DFT results

Task: estimate the GGA-PBEsol result for Mg2AgBiO4 [Pmc21].
Answer: cell parameter a 3.085 Å, b lattice parameter 11.36 Å, unit-cell parameter c 6.107 Å, calculated density 6.663 g/cm³ and nearest-neighbor distance averaged over all atoms 2.050 Å

Task: estimate the GGA-PBE result for SmVB<sub>3</sub>C [No. 55].
Answer: cell parameter a 5.845 Å, b lattice parameter 11.29 Å and unit-cell parameter c 3.662 Å

Task: estimate the PBE+U result for Mg<sub>4</sub>V<sub>2</sub>O<sub>9</sub> [No. 165].
Answer: cell parameter a 5.084 Å and unit-cell parameter c 13.79 Å

Q: What does GGA-PBEsol give for Ru<sub>2</sub>CoSn [No. 225]?
A: The cell parameter a is 6.113 Å, the calculated density is 11.04 g/cm³ and the nearest-neighbor distance averaged over all atoms is 2.647 Å.

Task: estimate the GGA-PBEsol result for In<sub>2</sub>GaP<sub>3</sub> [No. 44] (uniaxial strain ∥ [010]: -0.8%).
Answer: cell parameter a 4.043 Å, b lattice parameter 12.05 Å, unit-cell parameter c 5.767 Å, calculated density 4.637 g/cm³, nearest-neighbor distance averaged over all atoms 2.417 Å and minimum first-shell coordination distance d<sub>min</sub> of In 2.528 Å

Q: What does r2SCAN meta-GGA give for LuNbO<sub>4</sub> [No. 115] (under 10 GPa pressure)?
A: The cell parameter a is 3.509 Å, the unit-cell parameter c is 5.212 Å, the calculated density is 8.589 g/cm³, the nearest-neighbor distance averaged over all atoms is 2.063 Å, the minimum first-shell coordination distance d<sub>min</sub> of O is 2.002 Å and the longest O bond length in the first coordination shell is 2.520 Å.

Task: estimate the GGA-PBEsol result for GeSi<sub>2</sub>O<sub>6</sub> [No. 21] (ε<sub>biax</sub> = +2% in the (100) plane).
Answer: cell parameter a 5.043 Å, b lattice parameter 9.229 Å, unit-cell parameter c 5.782 Å, calculated density 2.774 g/cm³, nearest-neighbor distance averaged over all atoms 1.636 Å and minimum first-shell coordination distance d<sub>min</sub> of O 1.618 Å

Q: What does GGA-PBEsol give for CuAl2-type CrSb<sub>2</sub> (antiferromagnetic order between adjacent (001) planes)?
A: The cell parameter a is 6.379 Å, the unit-cell parameter c is 5.518 Å, the calculated density is 8.742 g/cm³ and the nearest-neighbor distance averaged over all atoms is 2.762 Å.
Experiment gives CrSb2 (loellingite, Pnnm) a density of 7.25 g/cm³ (80 K).

Task: estimate the GGA-PBE result for MnFe<sub>2</sub>Co<sub>2</sub>Ni<sub>7</sub> [No. 47] (ε<sub>biax</sub> = -2% in the (001) plane).
Answer: cell parameter a 3.460 Å, b lattice parameter 3.519 Å, unit-cell parameter c 10.84 Å, calculated density 8.750 g/cm³, nearest-neighbor distance averaged over all atoms 2.463 Å and minimum first-shell coordination distance d<sub>min</sub> of Fe 2.453 Å

Task: estimate the r2SCAN meta-GGA result for Mn2SeSO8 [Amm2] (spins ferromagnetic).
Answer: cell parameter a 6.783 Å, b lattice parameter 5.443 Å, unit-cell parameter c 8.167 Å, calculated density 3.843 g/cm³ and nearest-neighbor distance averaged over all atoms 1.650 Å

Q: What does PBE+U give for Li<sub>5</sub>CrGe<sub>2</sub>O<sub>8</sub> [No. 5]?
A: The cell parameter a is 7.526 Å, the b lattice parameter is 7.839 Å, the unit-cell parameter c is 6.310 Å and the interaxial angle β in the conventional cell is 90.50 deg.

Q: What does PBE+D3(BJ) give for 1T-PtSe<sub>2</sub> [No. 164] (uniaxial strain ∥ [1-100]: -1%)?
A: The cell parameter a is 3.748 Å, the unit-cell parameter c is 4.829 Å, the calculated density is 9.915 g/cm³, the nearest-neighbor distance averaged over all atoms is 2.519 Å, the minimum first-shell coordination distance d<sub>min</sub> of Pt is 2.519 Å and the longest Pt bond length in the first coordination shell is 2.526 Å.
In the lab, unstrained PtSe2 (CdI2 type, P-3m1) shows a = 3.73, c = 5.07 Å (X-ray diffraction). In the lab, unstrained PtSe2 (P-3m1) shows a density of 9.53 g/cm³.

Task: estimate the GGA-PBEsol result for Cu<sub>2</sub>FCl [No. 123] (under 4 GPa pressure).
Answer: cell parameter a 3.392 Å, unit-cell parameter c 4.449 Å, calculated density 5.889 g/cm³, nearest-neighbor distance averaged over all atoms 2.224 Å, minimum first-shell coordination distance d<sub>min</sub> of F 2.224 Å and longest F bond length in the first coordination shell 2.399 Å

Task: estimate the GGA-PBE result for RbCa4AsO3 [P-6m2] (-1.6% uniaxial strain along [0001]).
Answer: cell parameter a 7.441 Å, unit-cell parameter c 4.640 Å, calculated density 2.751 g/cm³, nearest-neighbor distance averaged over all atoms 2.396 Å, minimum first-shell coordination distance d<sub>min</sub> of O 2.196 Å and longest O bond length in the first coordination shell 2.244 Å

Q: What does GGA-PBE give for Dy<sub>2</sub>CrC<sub>2</sub> [No. 136]?
A: The cell parameter a is 5.543 Å and the unit-cell parameter c is 9.801 Å.

Task: estimate the PBE+D3(BJ) result for Au<sub>3</sub>Ag<sub>4</sub>In<sub>5</sub> [No. 156].
Answer: cell parameter a 3.086 Å, unit-cell parameter c 29.49 Å, calculated density 10.90 g/cm³, nearest-neighbor distance averaged over all atoms 2.928 Å, minimum first-shell coordination distance d<sub>min</sub> of Ag 2.835 Å and longest Ag bond length in the first coordination shell 3.086 Å

Task: estimate the GGA-PBEsol result for CdInAlO<sub>4</sub> [No. 160] (ε<sub>biax</sub> = +0.75% in the (0001) plane).
Answer: cell parameter a 3.346 Å, unit-cell parameter c 26.82 Å, calculated density 6.097 g/cm³, nearest-neighbor distance averaged over all atoms 1.999 Å, minimum first-shell coordination distance d<sub>min</sub> of In 2.179 Å and longest In bond length in the first coordination shell 2.218 Å

Q: What does GGA-PBE give for Pd6GeSi2 [P-6]?
A: The cell parameter a is 6.621 Å, the unit-cell parameter c is 3.503 Å, the calculated density is 9.581 g/cm³, the nearest-neighbor distance averaged over all atoms is 2.502 Å, the minimum first-shell coordination distance d<sub>min</sub> of Pd is 2.456 Å and the longest Pd bond length in the first coordination shell is 2.954 Å.

Q: What does GGA-PBEsol give for an atomically thin sheet of HfSeTe?
A: The cell parameter a is 3.795 Å, the nearest-neighbor distance averaged over all atoms is 2.719 Å, the separation of the outermost nuclei along the surface normal is 3.337 Å, the minimum first-shell coordination distance d<sub>min</sub> of Te is 2.874 Å and the longest Te bond length in the first coordination shell is 2.874 Å.

Q: What does GGA-PBEsol give for cubic CsSnBr<sub>3</sub> [No. 221]?
A: The cell parameter a is 5.783 Å, the calculated density is 4.218 g/cm³ and the nearest-neighbor distance averaged over all atoms is 3.131 Å.
As measured, CsSnBr3 (Pm-3m) has a = 5.803 Å (cubic perovskite, 300 K, powder XRD).

Q: What does r2SCAN meta-GGA give for Ge<sub>3</sub>Si [No. 187] (uniaxial strain ∥ [0001]: +2%)?
A: The cell parameter a is 3.942 Å, the unit-cell parameter c is 13.31 Å, the calculated density is 4.562 g/cm³, the nearest-neighbor distance averaged over all atoms is 2.424 Å, the minimum first-shell coordination distance d<sub>min</sub> of Si is 2.396 Å and the longest Si bond length in the first coordination shell is 2.421 Å.

Q: What does PBE+U give for Li<sub>4</sub>Cr<sub>3</sub>Ni<sub>3</sub>O<sub>12</sub> [No. 22]?
A: The cell parameter a is 5.637 Å, the b lattice parameter is 8.825 Å and the unit-cell parameter c is 16.73 Å.

Q: What does GGA-PBEsol give for SnGe3 [P-3m1] (-0.8% biaxial strain in the (0001) plane)?
A: The cell parameter a is 4.129 Å, the unit-cell parameter c is 13.74 Å, the calculated density is 5.510 g/cm³, the nearest-neighbor distance averaged over all atoms is 2.497 Å, the minimum first-shell coordination distance d<sub>min</sub> of Ge is 2.458 Å and the longest Ge bond length in the first coordination shell is 2.583 Å.

Q: What does r2SCAN meta-GGA give for MgCdHg<sub>3</sub>ZnTe<sub>6</sub> [No. 1] (uniaxial strain ∥ [010]: +2.4%)?
A: The cell parameter a is 7.477 Å, the b lattice parameter is 8.095 Å, the unit-cell parameter c is 7.896 Å, the calculated density is 6.349 g/cm³, the nearest-neighbor distance averaged over all atoms is 2.756 Å and the minimum first-shell coordination distance d<sub>min</sub> of Mg is 2.782 Å.